Relaxed structures from a DFT study of Pt on Si's site in ZrSiO4 (I41/amd)

They can include metastable forms and reference structures, such as a clean host or a free molecule. Learned potentials proposed many of the starting structures, and made any amorphous part.

A periodic cell (O64PtSi15Zr16), relaxed in r2SCAN with forces of up to 0.49 eV/Å left:
96
Lattice="6.6226 -6.6226 5.988 6.6226 6.6226 5.988 -6.6226 -6.6226 5.988" pbc="T T T"
O -1.208 -1.583 2.658
O 1.208 -1.58 2.659
Si 0 -1.626 3.748
Zr 3.34 1.651 3.791
O 3.301 -2.863 4.16
O 3.325 -0.431 4.18
O 0 -2.884 4.784
O 0 -0.471 4.888
Zr 0 -4.969 5.239
Si 3.315 -1.655 5.241
O -4.512 -4.966 5.61
O 4.508 -4.965 5.604
O -2.09 -4.968 5.698
O 2.088 -4.968 5.697
O 4.561 1.656 5.68
O 2.123 1.66 5.779
O 2.105 -1.67 6.321
O 4.542 -1.647 6.3
Si -3.345 -4.97 6.737
Si 3.344 -4.969 6.735
Zr -0.001 -1.68 6.723
Zr 6.622 -1.612 6.68
Zr 6.623 4.959 6.701
O 6.608 -6.169 6.812
O 6.608 -3.721 6.781
Si 3.368 1.656 6.785
O 0.001 -6.182 7.141
O 0.001 -3.755 7.142
O 6.623 0.448 7.176
O 6.624 2.884 7.182
O -3.378 -6.178 7.826
O 3.379 -6.177 7.823
O -3.39 -3.763 7.828
O 3.39 -3.763 7.826
O 3.382 0.427 7.841
O 3.383 2.882 7.843
Zr -3.321 -8.272 8.23
Zr 3.321 -8.271 8.235
Si 0.003 -4.969 8.218
Pt 6.636 -4.907 8.235
Zr 3.32 -1.666 8.233
Si 6.623 1.665 8.251
O -1.228 -8.204 8.622
O 1.228 -8.203 8.621
O -1.228 -1.722 8.632
O 1.228 -1.721 8.632
O 5.416 -1.724 8.638
O 7.829 -1.727 8.638
O -1.217 -4.966 9.288
O 1.223 -4.965 9.288
O 5.408 1.656 9.326
O 7.836 1.656 9.327
Si 0.001 -8.217 9.678
O 5.406 -5.038 9.668
O 7.851 -5.04 9.675
Si 0 -1.705 9.688
Si 6.623 -1.689 9.728
Zr 9.912 1.654 9.748
Zr 3.293 -4.971 9.776
Zr 3.331 1.655 9.752
O 3.321 -9.488 10.15
O 3.321 -0.451 10.15
O 9.924 -0.451 10.149
O 3.299 -7.052 10.168
O 3.308 -2.886 10.165
O 9.937 -2.887 10.165
O 0.001 -9.463 10.679
O 0.001 -0.462 10.7
O 0 -7.023 10.784
O 0 -2.897 10.793
O 6.624 -2.867 10.846
O 6.624 -0.438 10.771
Zr -0.002 -11.587 11.071
Si 3.308 -8.278 11.228
Zr 0.002 -4.955 11.226
Si 3.308 -1.662 11.228
Si 9.937 -1.662 11.228
Zr 6.622 -4.982 11.385
O 2.065 -4.966 11.666
O 4.502 -4.963 11.763
O 2.081 -8.272 12.288
O 4.517 -8.293 12.309
O 2.082 -1.663 12.289
O 4.521 -1.65 12.303
O 8.726 -1.65 12.304
O 11.162 -1.665 12.29
Zr 6.622 -1.638 12.701
Si 3.258 -4.967 12.771
O 6.623 -6.212 13.198
O 6.624 -3.722 13.194
O 3.242 -6.196 13.826
O 3.242 -3.741 13.829
Zr 3.304 -8.287 14.221
Si 6.623 -4.965 14.222
O 5.378 -4.968 15.247
O 7.868 -4.968 15.248

A periodic cell (O64PtSi15Zr16, atomic moments summing to 1.8 μB), relaxed in r2SCAN with forces of up to 0.41 eV/Å left:
96
Lattice="6.6226 -6.6226 5.988 6.6226 6.6226 5.988 -6.6226 -6.6226 5.988" pbc="T T T"
O -1.186 -1.573 2.627
O 1.233 -1.636 2.694
Si -0.003 -1.634 3.746
Zr 3.339 1.629 3.785
O 3.329 -2.892 4.189
O 3.365 -0.455 4.158
O -0.014 -2.88 4.792
O -0.11 -0.46 4.867
Zr 0 -4.969 5.238
Si 3.31 -1.658 5.241
O 4.509 -5.079 5.613
O -4.508 -4.856 5.615
O -2.087 -4.953 5.688
O 2.087 -4.981 5.688
O 4.553 1.646 5.68
O 2.114 1.673 5.747
O 2.075 -1.639 6.29
O 4.515 -1.603 6.321
Si -3.334 -4.965 6.735
Si 3.335 -4.971 6.733
Zr -0.021 -1.67 6.726
Zr 6.597 -1.631 6.694
Zr 6.651 4.94 6.694
Si 3.35 1.663 6.774
O 6.998 -6.228 6.86
O 6.244 -3.706 6.86
O 0.003 -6.182 7.149
O -0.002 -3.752 7.148
O 6.618 0.439 7.172
O 6.627 2.872 7.174
O -3.331 -6.201 7.787
O 3.332 -3.735 7.786
O 3.341 0.445 7.842
O 3.374 2.895 7.827
O 3.394 -6.153 7.852
O -3.394 -3.782 7.853
Zr -3.305 -8.288 8.229
Zr 3.333 -8.258 8.234
Si 0 -4.967 8.223
Pt 6.624 -4.966 8.233
Zr 3.305 -1.65 8.234
Si 6.623 1.655 8.246
O -1.209 -8.249 8.626
O 1.24 -8.215 8.641
O -1.241 -1.718 8.642
O 1.211 -1.687 8.625
O 7.809 -1.738 8.615
O 5.39 -1.675 8.682
O -1.217 -4.973 9.295
O 1.219 -4.963 9.295
O 5.406 1.657 9.319
O 7.839 1.652 9.32
O 7.884 -5.345 9.608
O 5.365 -4.594 9.608
Si 0.009 -8.24 9.694
Si -0.008 -1.695 9.693
Si 6.626 -1.678 9.734
Zr 9.918 1.634 9.743
Zr 3.326 1.676 9.745
Zr 3.288 -4.94 9.775
O 3.344 -9.464 10.13
O 3.26 -2.858 10.146
O 9.901 -0.471 10.131
O 3.326 -7.033 10.177
O 9.919 -2.9 10.176
O 3.294 -0.419 10.178
O 0.018 -9.477 10.721
O -0.017 -0.458 10.72
O -0.008 -7.037 10.788
O 0.008 -2.896 10.787
O 6.638 -0.432 10.78
O 6.735 -2.854 10.853
Zr 0.001 -11.59 11.117
Si 3.303 -8.27 11.228
Zr 0 -4.965 11.227
Si 3.314 -1.655 11.229
Si 9.943 -1.665 11.228
Zr 6.621 -4.968 11.34
O 2.07 -4.959 11.667
O 4.51 -4.983 11.736
O 2.067 -8.294 12.279
O 4.497 -8.313 12.325
O 2.108 -1.71 12.308
O 4.55 -1.674 12.278
O 8.749 -1.624 12.326
O 11.179 -1.642 12.279
Zr 6.643 -1.64 12.709
Si 3.273 -4.976 12.762
O 6.617 -6.201 13.178
O 6.632 -3.733 13.179
O 3.249 -6.208 13.813
O 3.28 -3.759 13.832
Zr 3.291 -8.298 14.222
Si 6.623 -4.967 14.222
O 5.389 -4.974 15.266
O 7.856 -4.96 15.266

A periodic cell (O64PtSi15Zr16, charge +2), relaxed in r2SCAN:
96
Lattice="6.6226 -6.6226 5.988 6.6226 6.6226 5.988 -6.6226 -6.6226 5.988" pbc="T T T"
O -1.207 -1.598 2.664
O 1.207 -1.597 2.664
Si 0 -1.634 3.757
Zr 3.43 1.654 3.755
O 3.31 -2.867 4.163
O 3.324 -0.423 4.178
O 0 -2.873 4.803
O 0.001 -0.43 4.852
Zr 0 -4.967 5.243
Si 3.317 -1.653 5.242
O -4.547 -4.966 5.648
O 4.545 -4.968 5.645
O -2.097 -4.964 5.681
O 2.096 -4.964 5.681
O 2.105 1.656 5.702
O 4.557 1.656 5.676
O 2.103 -1.664 6.323
O 4.547 -1.644 6.306
Si -3.333 -4.969 6.732
Si 3.333 -4.969 6.73
Zr 0.001 -1.676 6.73
Zr 6.623 -1.524 6.726
Zr 6.623 4.862 6.736
Si 3.34 1.654 6.757
O 6.619 -6.215 6.934
O 6.616 -3.681 6.92
O 0.001 -6.186 7.146
O 0 -3.747 7.148
O 6.623 0.467 7.178
O 6.624 2.863 7.18
O -3.357 -6.177 7.822
O 3.356 -6.178 7.821
O -3.377 -3.763 7.826
O 3.379 -3.763 7.825
O 3.341 0.433 7.821
O 3.34 2.875 7.821
Zr -3.312 -8.279 8.236
Zr 3.312 -8.278 8.236
Si 0.001 -4.967 8.203
Pt 6.627 -4.93 8.237
Zr 3.312 -1.657 8.237
Si 6.623 1.664 8.27
O -1.221 -8.245 8.65
O 1.221 -8.245 8.65
O 5.415 -1.705 8.646
O 7.83 -1.708 8.645
O -1.221 -1.681 8.655
O 1.221 -1.681 8.656
O -1.197 -4.965 9.294
O 1.2 -4.964 9.293
O 5.404 1.657 9.326
O 7.842 1.658 9.326
O 5.36 -5.025 9.545
O 7.891 -5.021 9.547
Si 0 -8.246 9.714
Zr 3.197 -4.968 9.741
Si 0 -1.678 9.72
Si 6.623 -1.676 9.737
Zr 3.331 1.655 9.745
Zr 9.914 1.655 9.745
O 3.313 -9.49 10.152
O 3.3 -7.046 10.166
O 3.303 -2.89 10.163
O 9.944 -2.89 10.163
O 3.315 -0.445 10.154
O 9.93 -0.445 10.153
O 0 -9.483 10.764
O 0 -7.029 10.795
O 0 -2.895 10.8
O 6.622 -2.901 10.808
O 0 -0.446 10.779
O 6.624 -0.445 10.793
Zr 0 -11.587 11.071
Si 3.307 -8.275 11.23
Zr 0.001 -4.958 11.23
Si 3.308 -1.662 11.23
Si 9.938 -1.662 11.231
Zr 6.623 -4.972 11.39
O 2.068 -4.966 11.663
O 4.519 -4.966 11.688
O 2.077 -8.268 12.294
O 4.521 -8.286 12.311
O 2.08 -1.666 12.297
O 4.525 -1.658 12.306
O 8.721 -1.659 12.306
O 11.166 -1.666 12.297
Si 3.284 -4.969 12.744
Zr 6.623 -1.636 12.715
O 6.623 -6.194 13.179
O 6.623 -3.737 13.176
O 3.282 -6.189 13.808
O 3.284 -3.748 13.808
Zr 3.311 -8.279 14.225
Si 6.623 -4.964 14.224
O 5.395 -4.967 15.271
O 7.851 -4.967 15.271

A periodic cell (O64PtSi15Zr16, charge -2), relaxed in r2SCAN:
96
Lattice="6.6226 -6.6226 5.988 6.6226 6.6226 5.988 -6.6226 -6.6226 5.988" pbc="T T T"
O 0.516 0.384 0.817
O -1.178 -1.583 2.616
O 1.255 -1.643 2.721
Si -0.005 -1.629 3.741
O 1.272 1.138 3.675
Zr 3.25 1.607 3.792
O 3.412 -0.477 4.144
O 3.344 -2.91 4.211
O -0.014 -2.888 4.782
O -0.187 -0.493 4.886
Zr 0 -4.967 5.241
Si 3.309 -1.659 5.239
O 4.476 -5.152 5.595
O -4.475 -4.78 5.595
O -2.079 -4.954 5.696
O 2.08 -4.983 5.697
O 4.548 1.641 5.683
O 2.117 1.719 5.779
O 2.058 -1.622 6.268
O 4.489 -1.558 6.336
Si -3.338 -4.962 6.738
Si 3.338 -4.973 6.739
Zr -0.036 -1.667 6.72
Zr 6.575 -1.718 6.686
Zr 6.671 5.03 6.686
O 6.11 -3.696 6.806
Si 3.358 1.678 6.784
O 0.002 -6.182 7.152
O -0.001 -3.753 7.152
O 6.615 0.429 7.169
O 6.632 2.883 7.17
O -3.325 -6.222 7.758
O 3.324 -3.712 7.759
O 3.394 2.909 7.837
O 3.385 -6.146 7.863
O -3.383 -3.789 7.863
O 3.332 0.457 7.853
Zr -3.297 -8.292 8.236
Zr 3.352 -8.237 8.233
Si 0 -4.968 8.238
Pt 6.625 -4.968 8.234
Zr 3.297 -1.643 8.234
Si 6.623 1.655 8.229
O -1.198 -8.258 8.614
O 1.255 -8.197 8.631
O -1.254 -1.738 8.631
O 1.199 -1.677 8.616
O 7.801 -1.728 8.604
O 5.368 -1.669 8.708
O -1.227 -4.976 9.298
O 1.227 -4.959 9.298
O 5.409 1.657 9.316
O 7.836 1.653 9.316
Si 0.023 -8.232 9.683
O 5.351 -4.457 9.662
Si -0.023 -1.703 9.684
Si 6.628 -1.683 9.729
Zr 9.924 1.619 9.75
Zr 3.322 1.692 9.749
Zr 3.374 -4.919 9.78
O 3.363 -9.448 10.12
O 3.214 -2.834 10.132
O 9.884 -0.486 10.121
O 3.334 -7.03 10.182
O 9.911 -2.904 10.181
O 3.278 -0.402 10.199
O 0.062 -9.474 10.687
O -0.064 -0.46 10.688
O -0.015 -7.043 10.785
O 0.015 -2.892 10.785
O 6.637 -0.425 10.771
O 6.807 -2.82 10.872
Zr 0 -11.589 11.202
Si 3.299 -8.266 11.228
Zr 0 -4.968 11.227
Si 3.314 -1.653 11.228
Si 9.947 -1.669 11.228
Zr 6.624 -4.968 11.253
O 2.076 -4.952 11.671
O 4.508 -5.029 11.769
O 2.063 -8.302 12.275
O 4.482 -8.329 12.335
O 2.134 -1.756 12.324
O 4.565 -1.689 12.257
O 8.764 -1.606 12.335
O 11.183 -1.634 12.275
Zr 6.66 -1.645 12.709
Si 3.265 -4.991 12.772
O 6.617 -6.204 13.176
O 6.63 -3.73 13.176
O 3.229 -6.222 13.825
O 3.29 -3.769 13.841
Zr 3.271 -8.32 14.222
Si 6.623 -4.967 14.222
O 5.385 -4.974 15.266
O 7.86 -4.961 15.268

A periodic cell (O64PtSi15Zr16, charge -4), relaxed in r2SCAN with forces of up to 0.18 eV/Å left:
96
Lattice="6.6226 -6.6226 5.988 6.6226 6.6226 5.988 -6.6226 -6.6226 5.988" pbc="T T T"
O 1.237 -1.661 2.7
O -1.223 -1.642 2.685
O 1.323 1.272 3.603
Si 0 -1.699 3.745
Zr 3.24 1.682 3.765
O 3.336 -2.877 4.202
O 3.345 -0.441 4.152
O -0.012 -2.956 4.78
O -0.025 -0.557 4.893
Zr -0.016 -5.078 5.211
Si 3.319 -1.631 5.24
O 4.437 -5.075 5.597
O -2.094 -5.035 5.644
O -4.502 -4.897 5.648
O 2.051 -4.976 5.68
O 4.518 1.688 5.67
O 2.077 1.731 5.781
O 2.086 -1.663 6.293
O 4.508 -1.522 6.314
Si 3.294 -4.981 6.74
Si -3.303 -4.949 6.741
Zr -0.002 -1.707 6.733
Zr 6.643 -1.712 6.73
Zr 6.63 5.1 6.707
O 5.99 -3.582 6.832
Si 3.326 1.68 6.769
O 6.641 -6.231 6.968
O -0.011 -6.215 7.147
O 6.556 0.463 7.113
O -0.023 -3.788 7.151
O 6.616 2.895 7.181
O -3.337 -6.183 7.787
O 3.291 -6.205 7.794
O -3.067 -3.728 7.773
O 3.308 -3.741 7.781
O 3.317 0.446 7.826
O 3.365 2.891 7.849
Zr -3.314 -8.251 8.249
Zr 3.329 -8.26 8.233
Si -0.007 -5 8.238
Zr 3.351 -1.66 8.22
Si 6.604 1.651 8.209
Pt 7.163 -4.09 8.285
O 1.244 -8.244 8.613
O -1.222 -1.694 8.63
O 1.235 -1.716 8.629
O -1.216 -8.264 8.656
O 5.386 -1.607 8.68
O 7.904 -1.271 8.679
O -1.217 -5.032 9.311
O 1.217 -4.977 9.289
O 5.395 1.611 9.301
O 7.824 1.624 9.295
O 5.289 -5.168 9.536
Si 6.699 -1.839 9.642
Si 0.035 -8.264 9.696
Si 0.005 -1.698 9.689
Zr 9.921 1.644 9.743
Zr 3.291 1.651 9.738
Zr 3.408 -4.972 9.777
O 9.906 -2.848 10.141
O 3.348 -9.505 10.162
O 3.26 -7.081 10.165
O 3.338 -2.864 10.157
O 3.283 -0.436 10.161
O 9.977 -0.434 10.158
O 0.113 -9.507 10.695
O -0.001 -0.449 10.69
O 0.039 -7.055 10.772
O -0.005 -2.897 10.77
O 6.624 -0.539 10.79
O 6.614 -2.898 10.901
Si 3.321 -8.288 11.227
Zr 6.578 -5.052 11.164
Zr -0.009 -4.97 11.221
Si 3.315 -1.654 11.228
Si 9.945 -1.644 11.225
Zr -0.047 -11.608 11.322
O 2.063 -4.963 11.694
O 4.51 -4.925 11.785
O 2.121 -8.307 12.308
O 4.537 -8.255 12.289
O 2.1 -1.67 12.294
O 8.732 -1.657 12.292
O 11.155 -1.671 12.292
O 4.516 -1.649 12.316
Zr 6.625 -1.694 12.696
Si 3.263 -4.947 12.776
O 6.608 -6.224 13.174
O 6.608 -3.742 13.209
O 3.307 -6.181 13.823
O 3.247 -3.728 13.846
Zr 3.28 -8.291 14.213
Si 6.617 -4.988 14.233
O 5.384 -4.976 15.292
O 7.861 -5.002 15.273

A periodic cell (O64PtSi15Zr16, charge -3, atomic moments summing to 0.9 μB), relaxed in r2SCAN with forces of up to 0.13 eV/Å left:
96
Lattice="6.6226 -6.6226 5.988 6.6226 6.6226 5.988 -6.6226 -6.6226 5.988" pbc="T T T"
O 1.246 -1.663 2.693
O -1.219 -1.65 2.68
Si 0.008 -1.663 3.734
Zr 3.327 1.633 3.821
O 3.316 -0.464 4.147
O 3.352 -2.9 4.218
O -0.008 -2.903 4.793
O -0.007 -0.485 4.849
Zr -0.022 -5.001 5.234
Si 3.309 -1.646 5.247
O 4.406 -5.189 5.568
O -4.528 -4.954 5.662
O -2.106 -4.978 5.685
O 2.038 -4.977 5.687
O 4.55 1.649 5.698
O 2.111 1.615 5.798
O 2.075 -1.667 6.295
O 4.489 -1.459 6.319
Si 3.294 -4.996 6.731
O 5.789 -3.572 6.733
Zr -0.001 -1.675 6.723
Zr 6.603 -1.735 6.717
Zr 6.63 5.064 6.692
Si -3.335 -4.98 6.758
Si 3.353 1.645 6.798
O 6.594 -6.28 6.957
O 6.592 0.434 7.145
O -0.013 -6.196 7.161
O -0.009 -3.765 7.156
O 6.629 2.869 7.174
O -3.305 -6.211 7.806
O 3.319 -6.197 7.819
O -3.293 -3.756 7.823
O 3.292 -3.746 7.767
O 3.357 2.884 7.841
O 3.34 0.438 7.876
Zr -3.307 -8.28 8.247
Zr 3.341 -8.27 8.23
Si 0.024 -4.978 8.242
Pt 6.985 -4.168 8.154
Zr 3.329 -1.662 8.226
Si 6.606 1.642 8.223
O 1.252 -8.22 8.61
O -1.224 -1.724 8.626
O 1.229 -1.706 8.625
O -1.201 -8.289 8.664
O 5.376 -1.6 8.694
O 7.88 -1.465 8.68
O -1.195 -4.98 9.308
O 1.248 -4.974 9.294
O 5.396 1.64 9.318
O 7.825 1.628 9.308
O 5.383 -4.96 9.457
O 7.987 -5.057 9.578
Si 0.053 -8.266 9.704
Zr 3.428 -4.97 9.74
Si 0.003 -1.709 9.688
Si 6.642 -1.702 9.707
Zr 9.916 1.624 9.738
Zr 3.282 1.651 9.759
O 9.935 -0.473 10.126
O 3.318 -9.499 10.159
O 3.31 -7.068 10.172
O 3.324 -2.873 10.151
O 9.928 -2.889 10.165
O 3.296 -0.441 10.181
O 0.181 -9.502 10.709
O -0.016 -0.458 10.679
O 0.023 -7.05 10.773
O 0.013 -2.909 10.772
O 6.606 -0.463 10.808
O 6.663 -2.857 10.857
Si 3.309 -8.288 11.233
Zr 0.031 -4.977 11.241
Zr 6.636 -4.998 11.196
Si 3.322 -1.669 11.232
Si 9.939 -1.665 11.222
Zr -0.075 -11.621 11.323
O 2.1 -4.971 11.672
O 4.54 -4.958 11.733
O 2.109 -8.297 12.318
O 4.533 -8.291 12.294
O 2.114 -1.684 12.304
O 4.538 -1.676 12.307
O 11.149 -1.682 12.29
O 8.726 -1.643 12.292
Zr 6.637 -1.67 12.718
Si 3.301 -4.964 12.752
O 6.599 -6.217 13.178
O 6.638 -3.748 13.176
O 3.313 -6.193 13.808
O 3.281 -3.748 13.826
Zr 3.303 -8.29 14.22
Si 6.623 -4.979 14.236
O 5.383 -4.952 15.283
O 7.862 -4.998 15.274

A periodic cell (O64PtSi15Zr16, charge -1, atomic moments summing to 0.9 μB), relaxed in r2SCAN:
96
Lattice="6.6226 -6.6226 5.988 6.6226 6.6226 5.988 -6.6226 -6.6226 5.988" pbc="T T T"
O -1.184 -1.57 2.623
O 1.24 -1.622 2.7
Si -0.004 -1.627 3.743
Zr 3.287 1.626 3.792
O 3.332 -2.895 4.194
O 3.375 -0.458 4.157
O -0.011 -2.885 4.782
O -0.137 -0.479 4.883
Zr 0.001 -4.968 5.241
Si 3.31 -1.658 5.239
O 4.488 -5.105 5.597
O -4.488 -4.829 5.597
O -2.082 -4.956 5.697
O 2.082 -4.98 5.698
O 4.552 1.646 5.679
O 2.121 1.697 5.777
O 2.073 -1.636 6.286
O 4.509 -1.594 6.322
Si -3.339 -4.963 6.737
Si 3.34 -4.972 6.737
Zr -0.025 -1.675 6.719
Zr 6.593 -1.681 6.688
Zr 6.652 4.991 6.687
O 7.014 -6.21 6.806
O 6.233 -3.725 6.807
Si 3.363 1.67 6.784
O 0.002 -6.181 7.148
O -0.001 -3.754 7.149
O 6.616 0.43 7.172
O 6.631 2.881 7.173
O -3.345 -6.207 7.778
O 3.345 -3.728 7.779
O 3.35 0.447 7.848
O 3.394 2.902 7.837
O 3.398 -6.152 7.857
O -3.397 -3.784 7.857
Zr -3.305 -8.284 8.235
Zr 3.342 -8.248 8.233
Si 0 -4.968 8.231
Pt 6.623 -4.968 8.234
Zr 3.306 -1.65 8.234
Si 6.623 1.655 8.236
O -1.208 -8.24 8.619
O 1.247 -8.196 8.632
O -1.246 -1.738 8.631
O 1.208 -1.695 8.62
O 7.807 -1.742 8.611
O 5.383 -1.69 8.689
O -1.225 -4.975 9.295
O 1.225 -4.961 9.295
O 5.41 1.657 9.319
O 7.836 1.653 9.319
Si 0.015 -8.228 9.683
O 7.866 -5.358 9.66
O 5.38 -4.577 9.661
Si -0.015 -1.708 9.684
Si 6.627 -1.684 9.73
Zr 3.33 1.681 9.748
Zr 3.336 -4.938 9.779
Zr 9.916 1.629 9.75
O 3.354 -9.458 10.125
O 3.249 -2.854 10.145
O 9.893 -0.477 10.126
O 3.33 -7.034 10.18
O 9.917 -2.901 10.18
O 3.291 -0.417 10.182
O 0.04 -9.47 10.69
O -0.041 -0.466 10.691
O -0.01 -7.039 10.789
O 0.01 -2.897 10.788
O 6.635 -0.427 10.77
O 6.761 -2.832 10.871
Zr 0 -11.59 11.136
Si 3.303 -8.27 11.228
Zr 0 -4.968 11.228
Si 3.313 -1.654 11.227
Si 9.943 -1.665 11.228
Zr 6.624 -4.967 11.319
O 2.071 -4.957 11.667
O 4.502 -5.008 11.766
O 2.067 -8.297 12.276
O 4.491 -8.321 12.33
O 2.114 -1.72 12.311
O 4.55 -1.677 12.274
O 8.755 -1.614 12.33
O 11.179 -1.638 12.276
Zr 6.649 -1.638 12.707
Si 3.26 -4.983 12.772
O 6.617 -6.207 13.184
O 6.629 -3.727 13.185
O 3.229 -6.214 13.824
O 3.272 -3.76 13.837
Zr 3.281 -8.31 14.223
Si 6.623 -4.967 14.222
O 5.383 -4.974 15.259
O 7.863 -4.962 15.259

A periodic cell (O64PtSi15Zr16, charge +1, atomic moments summing to 0.9 μB), relaxed in r2SCAN with forces of up to 0.28 eV/Å left:
96
Lattice="6.6226 -6.6226 5.988 6.6226 6.6226 5.988 -6.6226 -6.6226 5.988" pbc="T T T"
O -1.206 -1.589 2.657
O 1.207 -1.586 2.657
Si 0 -1.631 3.749
Zr 3.393 1.653 3.777
O 3.304 -2.865 4.161
O 3.324 -0.427 4.177
O 0.001 -2.878 4.791
O 0.001 -0.447 4.863
Zr 0 -4.968 5.238
Si 3.315 -1.654 5.241
O -4.529 -4.967 5.629
O 4.526 -4.966 5.623
O -2.093 -4.967 5.689
O 2.092 -4.967 5.688
O 2.115 1.658 5.738
O 4.559 1.656 5.679
O 2.103 -1.666 6.32
O 4.544 -1.647 6.303
Si -3.337 -4.969 6.734
Si 3.337 -4.968 6.732
Zr 0 -1.679 6.723
Zr 6.623 -1.568 6.699
Zr 6.623 4.896 6.71
Si 3.352 1.655 6.771
O 6.614 -6.198 6.864
O 6.614 -3.712 6.854
O 0.001 -6.183 7.144
O 0.001 -3.753 7.144
O 6.623 0.452 7.175
O 6.624 2.871 7.178
O -3.37 -6.176 7.825
O 3.371 -6.175 7.823
O -3.382 -3.764 7.828
O 3.383 -3.764 7.826
O 3.359 0.43 7.831
O 3.36 2.878 7.832
Zr -3.315 -8.277 8.231
Zr 3.316 -8.276 8.236
Si 0.002 -4.968 8.212
Pt 6.629 -4.941 8.235
Zr 3.315 -1.66 8.233
Si 6.623 1.661 8.257
O -1.224 -8.229 8.635
O 1.224 -8.228 8.634
O -1.224 -1.703 8.639
O 1.224 -1.702 8.639
O 5.417 -1.716 8.641
O 7.829 -1.719 8.64
O -1.209 -4.966 9.291
O 1.212 -4.966 9.29
O 5.407 1.655 9.323
O 7.838 1.655 9.324
O 5.383 -5.008 9.608
O 7.869 -5.009 9.611
Si 0.001 -8.235 9.695
Si 0 -1.693 9.7
Si 6.623 -1.681 9.733
Zr 3.334 1.655 9.748
Zr 9.911 1.655 9.745
Zr 3.236 -4.969 9.764
O 9.927 -0.448 10.15
O 3.317 -9.489 10.15
O 3.3 -7.049 10.166
O 3.305 -2.887 10.162
O 9.941 -2.887 10.163
O 3.318 -0.447 10.15
O 0.001 -9.473 10.726
O 0 -0.458 10.736
O 0 -7.028 10.787
O 0 -2.899 10.792
O 6.624 -2.881 10.83
O 6.624 -0.44 10.781
Zr -0.001 -11.587 11.067
Si 3.307 -8.276 11.228
Zr 0.001 -4.961 11.227
Si 3.308 -1.661 11.228
Si 9.938 -1.661 11.228
Zr 6.622 -4.974 11.39
O 2.065 -4.966 11.666
O 4.509 -4.965 11.724
O 2.079 -8.271 12.291
O 4.52 -8.289 12.307
O 2.081 -1.664 12.291
O 4.523 -1.653 12.304
O 8.724 -1.653 12.305
O 11.164 -1.666 12.292
Zr 6.622 -1.635 12.707
Si 3.273 -4.967 12.758
O 6.623 -6.204 13.187
O 6.624 -3.73 13.185
O 3.264 -6.192 13.817
O 3.264 -3.744 13.819
Zr 3.309 -8.281 14.22
Si 6.623 -4.966 14.222
O 5.386 -4.967 15.258
O 7.86 -4.967 15.259

A periodic cell (O64PtSi15Zr16, charge +2), relaxed in r2SCAN with forces of up to 0.16 eV/Å left:
96
Lattice="6.6226 -6.6226 5.988 6.6226 6.6226 5.988 -6.6226 -6.6226 5.988" pbc="T T T"
O 1.176 -1.572 2.648
O -1.25 -1.742 2.681
Si -0.029 -1.665 3.747
Zr 3.482 1.644 3.798
O 3.275 -2.889 4.156
O 3.312 -0.446 4.189
O -0.01 -2.901 4.805
O -0.009 -0.451 4.831
Si 3.291 -1.677 5.241
Zr -0.042 -4.981 5.261
O -2.386 -4.982 5.614
O 4.454 -4.978 5.61
O 2.033 -4.981 5.675
O 2.127 1.641 5.662
O 4.593 1.64 5.686
O 2.081 -1.689 6.32
O 4.525 -1.661 6.3
Si 3.261 -4.979 6.734
Zr -0.015 -1.676 6.728
Zr 6.607 -1.558 6.716
Si 3.342 1.642 6.721
Zr 6.603 4.84 6.717
Si -3.416 -4.973 6.852
O 6.155 -6.322 7.068
O -0.046 -6.192 7.142
O -0.049 -3.771 7.142
O 6.092 -3.623 7.124
O 6.656 0.442 7.161
O 6.651 2.841 7.162
O 3.324 -6.194 7.806
O 3.314 -3.766 7.808
O 3.327 0.425 7.793
O 3.33 2.86 7.793
O -3.269 -6.198 7.891
O -3.238 -3.756 7.895
Pt 6.857 -4.973 8.045
Zr -3.32 -8.291 8.243
Zr 3.292 -8.28 8.235
Si 0.038 -4.982 8.216
Zr 3.293 -1.681 8.233
Si 6.629 1.641 8.246
O 1.204 -8.272 8.649
O 7.798 -1.772 8.638
O 1.205 -1.7 8.645
O -1.235 -8.299 8.658
O -1.234 -1.666 8.653
O 5.373 -1.58 8.67
O -1.138 -4.986 9.333
O 1.267 -4.981 9.272
O 5.402 1.64 9.306
O 7.819 1.644 9.33
O 5.491 -4.991 9.42
O 7.952 -4.95 9.48
Zr 3.353 1.642 9.628
Si -0.01 -8.293 9.719
Zr 3.343 -4.98 9.716
Si -0.01 -1.678 9.714
Si 6.592 -1.671 9.737
Zr 9.87 1.643 9.705
O 9.899 -0.448 10.146
O 3.225 -9.545 10.16
O 3.307 -7.085 10.154
O 3.316 -2.874 10.155
O 9.937 -2.891 10.179
O 3.218 -0.415 10.159
O -0.011 -9.517 10.792
O 0.004 -7.068 10.795
O -0.001 -2.899 10.794
O 6.601 -2.884 10.821
O -0.008 -0.451 10.778
O 6.618 -0.436 10.795
Zr -0.161 -11.612 11.097
Si 3.287 -8.313 11.224
Zr 0.066 -4.983 11.203
Si 9.914 -1.661 11.231
Si 3.286 -1.645 11.224
Zr 6.625 -4.981 11.306
O 2.112 -4.978 11.626
O 4.545 -4.981 11.669
O 1.616 -11.573 12.348
O 2.068 -8.323 12.307
O 4.51 -8.306 12.295
O 11.146 -1.676 12.291
O 2.064 -1.642 12.304
O 4.506 -1.644 12.299
O 8.702 -1.648 12.309
Si 3.311 -4.98 12.721
Zr 6.606 -1.664 12.719
O 6.668 -6.206 13.174
O 6.666 -3.758 13.175
O 3.272 -6.199 13.791
O 3.275 -3.76 13.791
Zr 3.305 -8.29 14.232
Si 6.655 -4.982 14.228
O 5.384 -4.983 15.245
O 7.836 -4.981 15.369
